Computed values

| Formula | Symmetry | System | Functional | Remark | Result | expt. |
|---|---|---|---|---|---|---|
| ScAgP2S6 | P-31c | Hf substituting for Sc, 1 in 4 | r²SCAN+D3(BJ) | - | lattice constant a 6.156 Å; lattice constant c 12.78 Å; mean distance from the doped site to its 6 nearest neighbours 2.576 Å; change in volume per atom -0.222 % | - |
| ZrTiO$_{4}$(001) surface | P2/c | 7.7 Å thick | HSEsol | - | electron affinity 3.3 eV | - |
| BN | P-6m2 | 2D slab, 2-layer slab | HSE06 | doubtful: differences from other cells or methods may come from unequal k-meshes, smearings or other settings | electron affinity 0.9 eV | BN (cubic, F-43m): electron affinity -0.3 eV |
| TaVN2 | Imm2 | (100) surface, 7.2 Å film | PBEsol | - | work function 4.0 eV | - |
| WS$_{2}$ | - | 2D slab | HSE06 | - | computed band gap 2.3 eV | - |
| MnP-type CrP | Pnma | (100) surface, 7.9 Å film | PBEsol | doubtful | density of states within about 0.2 eV of the Fermi level 0.976 states/eV per atom | - |
| HgSnCO(11-20) surface | R3m | 7.2 Å thick | WC | doubtful: it includes the strain energy of another functional's geometry | surface energy 1.4 J/m² | - |
| NbVC | P3m1 | - | PET-OMat-S (machine-learned potential) | - | lowest optical phonon at the zone centre (negative if imaginary) 183.9 cm⁻¹ | - |
| YAl$_{2}$N$_{3}$ | P-3m1 | - | HSE06 | - | computed widest gap near the Fermi level 1.671 eV; computed gap between filled and empty levels 1.671 eV | - |
| MoRu(11-20) surface | P-6m2 | 5.5 Å thick | PBEsol | - | work function 4.4 eV | - |
| BiSbSeTe2 | P1 | neutral Te vacancy (site 4 of 4), 30-atom cell, from the pure elements | PBE | doubtful: it includes the strain energy of another functional's geometry | defect formation energy 1.3 eV | - |
| NaCl-type CdSe(001) surface | - | 17.0 Å thick | AM05 | doubtful | density of states within about 0.2 eV of the Fermi level 0.167 states/eV per atom | - |
| LiAgF$_{2}$ | Pmn2$_{1}$ | - | WC | - | volume 13 Å³ per atom | - |
| CdSb$_{2}$(100) surface | Pna2$_{1}$ | 17.0 Å thick | r²SCAN | - | mean distance to the nearest neighbour 2.807 Å; distance between the film's outermost nuclei 14.84 Å; shortest distance between two atoms 2.797 Å | - |
| Cd3SeS2 | Cmc21 | (110) surface, 12.6 Å film | r²SCAN | - | computed smallest direct gap 1.958 eV | - |
| Na2PS3 | C2/m | (110) surface, 5.6 Å film | LAK | - | electron affinity 1.8 eV | - |
| Ti2Ru2IrRhAl2 | I4mm | - | r²SCAN+rVV10 | - | density of states within about 0.4 eV of the Fermi level 0.258 states/eV per atom | - |
| NiAs$_{2}$ | Fm-3m | - | PBEsol | - | lattice constant a 5.782 Å; density 7.167 g/cm³; mean distance to the nearest neighbour 2.504 Å; shortest distance between two atoms 2.504 Å | NiAs2 (rammelsbergite, Pnnm): density 7.1 g/cm³ (specific gravity) |
| NiSb$_{2}$(001) surface | Pnnm | 5.8 Å thick | PBE | - | density of states within about 0.2 eV of the Fermi level 0.563 states/eV per atom | - |
| 3R-MoS$_{2}$ | - | 2D slab, 2-layer slab | PET-OMAD-S+D3(BJ) (machine-learned potential) | - | cleavage energy 0.9 J/m² | - |
| SnGeBi4Se4Te4 | - | neutral Se vacancy (site 1 of 4) in a sheet, 28-atom cell | LDA | doubtful | electron affinity 4.9 eV | - |
| rocksalt NaBr(110) surface | Fm-3m | 4.2 Å thick | PBEsol | - | mean distance to the nearest neighbour 2.791 Å; distance between the film's outermost nuclei 2.277 Å; shortest distance between two atoms 2.791 Å | - |
| zincblende ZnS(110) surface | - | 15.4 Å thick | LAK | doubtful: it includes the strain energy of another functional's geometry | surface energy 0.6 J/m² | - |
| ilmenite CdSnO3 | R-3 | neutral Sn vacancy, 30-atom cell | PBE+D3 | - | net spin moment of the cell 4.001 μB; largest spin moment on one atom 0.476 μB | - |
| rocksalt MgS | - | neutral V$_\text{S}$, 32-atom host supercell, S-rich regime | MACE-MPA-0 (machine-learned potential) | - | defect formation energy 4.3 eV | - |
| Ge$_{2}$STe(010) surface | Cm | 12.1 Å thick | PBEsol | - | electron affinity 4.1 eV | - |
| LiGaS2 | Pna21 | neutral Li-on-S antisite (site 1 of 2), 32-atom cell | r²SCAN | - | mean outward shift of the defect site's first shell of neighbours 0.359 Å; largest shift of a host atom 2.237 Å | - |
| CoB$_{4}$(010) surface | Pnnm | 10.6 Å thick | PBE | - | density of states within about 0.2 eV of the Fermi level 0.395 states/eV per atom | - |
| HfMoCN | P3m1 | (11-20) surface, 7.5 Å film | PBE | - | work function 4.0 eV | - |
| HgAs$_{2}$O$_{6}$ | P-31m | - | PBE | - | lattice constant a 4.959 Å; lattice constant c 5.115 Å; density 6.805 g/cm³; mean distance to the nearest neighbour 1.932 Å; shortest distance between two atoms 1.872 Å | a = 4.85, c = 4.985 Å (293 K, diffraction) |
| TaMoSe$_{4}$ | P-6m2 | W$_\text{Mo}$, 1 out of 4 | optB88-vdW | - | density of states within about 0.4 eV of the Fermi level 0.369 states/eV per atom | - |
| MgSnGeSiN$_{4}$ | P1 | - | WC | doubtful: it includes the strain energy of another functional's geometry | energy of formation -0.5 eV per atom | - |